revPBE+D3(BJ) gives Cd on the In site in ordered In₀.₅Al₀.₅N (Pmc2₁) (+0.8% biaxial strain in the (001) plane (indexed on the ordered cell), 1 in 8) (remark: doubtful: it includes the strain energy of another functional's geometry) a substitution energy of 2.22 eV. SevenNet-0 (machine-learned potential) gives ordered Zr₀.₅Ti₀.₅Si₂ (C2/m) a volume of 15.6 Å³ per atom. PET-OMat-S+D3(BJ) (machine-learned potential) predicts that TiSiC2 (P-4m2) has a volume of 11.7 Å³ per atom. PET-OMat-S+D3(BJ) (machine-learned potential) gives a nanosheet of HfSSe (P3m1) (layer count 5) a cleavage energy of 0.43 J/m². revPBE gives a (100)-cut slab of magnesium iron fluoride (MgFeF₄) (t_film ≈ 10 Å, surface ∥ parent {110}_tet) a largest spin moment on one atom of 3.727 μB. MACE-MPA-0 (machine-learned potential) predicts that silver gallium oxide (AgGaO₂) (I4̄2d) has a volume of 14.2 Å³ per atom. Experiment gives AgGaO2 (Pna21) a volume of 13.59 Å³/atom (293 K, diffraction). HSE03 gives a nanosheet of Sb₂Se₂Te (R3̄m) (layer count 3) a calculated band gap of 0.52 eV. HSEsol gives P on the Se site (site 1 of 2) in ordered MgS₀.₅Se₀.₅ (P3m1) (on 1 of 8 sublattice sites) (remark: doubtful) a net spin moment of the cell of 1 μB. DFT-PBEsol gives the (11-20) surface of Sn2SeTe (R-3m) (4.3 Å film) an ionization energy of 4.77 eV. BLYP gives the (11-20) surface of ZnSnAsSb (R3m) (6.4 Å film) a work function of 4.59 eV. MACE-MPA-0 (machine-learned potential) gives GeSiO4 (P21/c) a volume of 8.9 Å³ per atom. DFT (r2SCAN) gives La substituting for Y in YB2C2 (P4/mbm) (1 in 8) a lattice constant a of 5.344 Å, a lattice constant c of 3.638 Å, a mean distance from the doped site to its 16 nearest neighbours of 2.779 Å and a change in volume per atom of 1.900 %. DFT-PBEsol predicts that the (010) surface of TaNbB2 (Amm2) (4.9 Å film) has a surface energy of 4.27 J/m². PBE+D3 gives the (112̄0) surface of lanthanum silver copper silicide (La₂AgCuSi₂) (P6̄m2) (8.5 Å thick film) a work function of 3.37 eV. DFT-PBEsol predicts that a (001)-cut slab of Zr-Pt compound ZrPt (thickness ≈ 8 Å, Si substituted for the outermost Pt) has a work function of 3.97 eV. rev-vdW-DF2 predicts that NbMoS₂Se₂ (P6̄m2) has a density of states within about 0.4 eV of the Fermi level of 0.404 states/eV per atom. DFT-PBEsol predicts that the (100) surface of orthorhombic YMnO3 (Pnma) (5.6 Å film) has a largest spin moment on one atom of 2.956 μB. RPBE gives a nanosheet of HfSnTeSSe₂ a formation energy of -0.76 eV per atom. DFT (r2SCAN) predicts that a neutral Se-site vacancy in ordered Ge₀.₅Sn₀.₅S₀.₅Se₀.₅ (R3m) (28-atom supercell, referenced to the pure elements) (remark: doubtful: it relaxed to a cell whose proportions differ from the given one's by over 8%) has a formation energy of 2.52 eV. DFT-PBEsol predicts that zinc-blende TiC (F4̄3m) has a calculated smallest direct gap of 0.357 eV. HSEsol gives ordered In₀.₇₅Ga₀.₂₅Te (100) (I4̄2m) (12.4 Å thick film) an electron affinity of 4.72 eV. rev-vdW-DF2 predicts that a nanosheet of BiSb₃Se₆ (Cm) (1L nanosheet) has a formation energy of -0.24 eV per atom. PET-OMAD-S (machine-learned potential) gives the (112̄0) surface of Ti-Sn compound Ti₂Sn (P6₃/mmc) (4.7 Å thick film) a surface energy of 1.40 J/m². SCAN gives the (0001) surface of beta-Si3N4 (P63/m) (4.4 Å film) an ionization energy of 6.07 eV. DFT-PBEsol gives ordered W₀.₂₅Mo₀.₇₅C (Imm2) a bulk modulus of 382 GPa. AM05 predicts that scandium aluminum oxide (ScAlO₃) (R3c) has a hole mass (harmonic mean over directions) of 1.095 m_e. DFT (r2SCAN) gives Ag2Cr3Se4S2Te (P3) (remark: doubtful: it includes the strain energy of another functional's geometry) a formation energy of -0.32 eV per atom. PET-OMat-S (machine-learned potential) gives the Co-Al compound CoAl₇ (P2/m) a lowest optical phonon at the zone centre (negative if imaginary) of -46.20 cm⁻¹. DFT-PBEsol predicts that C substituting for B in BSb (F-43m) (1 in 27) has a lattice constant a of 5.228 Å, a mean distance from the doped site to its 4 nearest neighbours of 2.263 Å and a change in volume per atom of -0.320 %. hybrid DFT (HSE06) gives a nanosheet of ordered In₀.₇₅Ga₀.₂₅Te₀.₅Se₀.₅ (Cm) (1L nanosheet) a calculated smallest direct gap of 1.994 eV. LAK gives ordered Mg₀.₂Cd₀.₈Se₀.₆Te₀.₄ (112̄0) (R3m) (6.6 Å thick film) a calculated smallest direct gap of 2.110 eV. PET-OMat-S (machine-learned potential) gives Heusler TaRu₂Al (110) (8.7 Å thick film) a surface energy of 2.63 J/m².